Simulation summary

Calculations on anti-K2NiF4-type As2Ba4O ((100) biaxial strain, ε = +1.6%) with PBEsol yield a cell parameter along the c axis of 17.41 Å, a density ρ of 5.094 g/cm3, an average nearest-neighbor distance of 2.918 Å, a minimum distance from O to its nearest neighbors of 2.559 Å, a maximum distance from O to its first-shell neighbors of 2.617 Å and a lattice strain perpendicular to the (100) planes of -0.683 %. As measured, unstrained As2Ba4O (I4/mmm) has c = 17.336 Å. Calculations on Hg6SSe2Te3 in P3m1 with PBEsol (remark: doubtful) yield a cell parameter along the c axis of 21.81 Å.